Computed values

r2SCAN+rVV10 run on Pb2Sc8N7 (P63/mmc, no. 194) finished: volume = 14.1 Å³/atom
DFT-r2SCAN run on La2MnO4 (I4/mmm, no. 139), (112) slab (remark: perhaps lowered by a distortion) finished: surface formation energy = 0.69 J/m2
DFT-r2SCAN run on Ti4Au4N3 (R-3m, no. 166) finished: density = 11.75 g/cc, formation energy ΔE_cp relative to the most competing phases = 26 meV per atom, energy of cohesion = 5.43 eV atom⁻¹, Fermi-level density of states = 0.43 per eV per atom
DFT-r2SCAN run on K3Gd3O5NH (Cm, no. 8) finished: calculated bandgap energy = 3.43 eV
DFT-r2SCAN run on pyrochlore La2Ir2O7 (remark: the magnetic order is undecided) finished: saturation magnetic polarisation J_s = 0.00 T, absolute DOS spin polarization at E_F = 0.00 %, energy gain of the FM state over the most stable alternative spin configuration = -3 meV per magnetic atom
DFT-r2SCAN run on YMg3(AsO4)(SO4)3 (P-4m2, no. 115) finished: bulk elastic modulus = 108 GPa
DFT-r2SCAN run on KTaO2 (P63/mmc, no. 194) finished: average surface energy γ_avg of the Wulff particle = 0.70 J/m2, Wulff area fraction of the main facet family = 54 %, equilibrium morphology flatness = 2.41, elongation of the equilibrium morphology = 1, sphericity Ψ of the equilibrium particle shape = 0.79, formation energy of a 5 nm nanoparticle = -2.212 eV atom⁻¹
r2SCAN+rVV10 run on V14Mo14O76Te (P1) (remark: the magnetic order is undecided) finished: maximum local moment m_max = 0.65 μB, saturation magnetic polarisation J_s = 0.05 T
DFT-r2SCAN run on Ba2RhH6 (I4/mmm) finished: E_f = -0.62 eV atom⁻¹
r2SCAN+rVV10 run on Rh2Ge3Te3 (Cc, no. 9), (100) slab finished: surface formation energy = 0.42 J/m2
DFT-r2SCAN run on Bi2O3 (I213, no. 199) finished: volume = 18.1 Å³/atom [measured: Bi2O3 (P-421c): volume 16.91 Å³/atom (diffraction)]
r2SCAN+rVV10 run on Na4CuSc2In3ZrS12 (P2/m) finished: bulk elastic modulus = 52 GPa
DFT-r2SCAN run on Ba24Sb7H(BO3)8 (Cm), (201) surface (remark: may be polar) finished: surface formation energy = 0.61 J/m2
r2SCAN+rVV10 run on Ta3W2Sb (P4/nmm) finished: modulus of elasticity in shear = 41 GPa, elastic modulus = 110 GPa
DFT-r2SCAN run on CsBaPtAu (Pmmn, no. 59), (001) slab finished: surface formation energy = 0.08 J/m2
r2SCAN+rVV10 run on Mg2Ga2Te2S3 (P-3m1, no. 164) finished: E_f = -1.03 eV atom⁻¹
DFT-r2SCAN run on Ta5CuAu3 (I4mm, no. 107) finished: volume = 17.0 Å³/atom
DFT-r2SCAN run on tetragonal YOF finished: volume = 13.3 Å³/atom [measured: YOF (R-3m): volume 13.10 Å³/atom (diffraction)]
DFT-r2SCAN run on Mn6B2C (C2/m, no. 12) finished: calculated bandgap energy = 0.00 eV
DFT-r2SCAN run on Th3Ni3Sb4 (R3m), (10-11) surface, another cut, no spin (remark: may be polar) finished: surface formation energy = 0.69 J/m2
DFT-r2SCAN run on PdGa5Al3O14 (R3, no. 146) finished: calculated bandgap energy = 1.26 eV
DFT-r2SCAN run on ZrTi3O8 (C222), (101) surface finished: ionisation energy = 7.19 eV
DFT-r2SCAN run on LaUPt2 (Pmmn, no. 59) finished: E_f = -1.05 eV atom⁻¹
DFT-r2SCAN run on MoIr5Pt3 (P42/mcm, no. 132) finished: bulk elastic modulus = 323 GPa